DFT results

When Bi<sub>2</sub>TeSe [P3m1] (+2% biaxial strain in the (0001) plane) is calculated with HSE06@PBE (remark: doubtful: the step to a band edge, which was taken from another method's bands, may not hold here), the theoretical band gap E<sub>g</sub> is 0.3 eV.

We ran DFT (LDA) on Mn<sub>2</sub>Cu<sub>3</sub> [C2/m] and found that its DOS within ~0.2 eV of E<sub>F</sub> is 0.812 states/eV per atom, its spin polarization ratio near the Fermi energy is -16.15 % and its largest local spin magnetic moment μ<sub>spin</sub> is 2.938 μ_B.

We ran DFT-PBE on TlGaSeTe [Fmmm] (+2% uniaxial strain along [100]) and found that its longest Tl–X distance (X = first-shell neighbor) is 3.595 Å and its average lateral strain is -0.456 %.

We ran DFT-r2SCAN on CuBiNF [P3m1] and found that its mass density is 7.501 g/cc, its mean nearest-neighbour (NN) spacing is 2.034 Å, its unit-cell edge length a is 3.380 Å, its unit-cell parameter c is 6.838 Å and its mean distance d<sub>avg</sub> of the 4 nearest atoms from the Bi site is 2.427 Å.

We ran HSE06@PBE on a free-standing 2D crystal of Al<sub>4</sub>TeSe<sub>2</sub>S (remark: doubtful) and found that its VBM depth below vacuum is 5.9 eV.

When CsW2S6 [Fd-3m] is calculated with PET-MAD-S 1.6 (machine-learned potential), the lowest zone-center optical phonon frequency (negative if imaginary) is -138.9 cm-1.

We ran DFT-PBE on dicalcium germanide [Fm-3m] and found that its atomic volume is 31 Å^3/atom. When Ca2Ge (P63mc) is measured, the volume is 31.39 Å³/atom (diffraction).

We ran DFT-PBEsol on Sc4AlN5 [I4/mmm] and found that its atomic volume is 11 Å^3/atom.